Computed values

Formula; Symmetry; System; Method; Cell volume per atom [Å³/atom]; observed
trigonal lanthanum gadolinium oxide; P3m1; -; MACE-MPA-0 (machine-learned potential); 16; -
trigonal PbCdSSe; P3m1; -1% uniaxial strain along [11-20]; PET-MAD-S 1.6 (machine-learned potential); 25; -
tetragonal La₂AgPbSb₄; P-4m2; -; DFT-PBE; 29; -
anatase-type ZrO2; I41/amd; -; SCAN; 14; ZrO2 (P21/c): volume 11.72 Å³/atom (diffraction)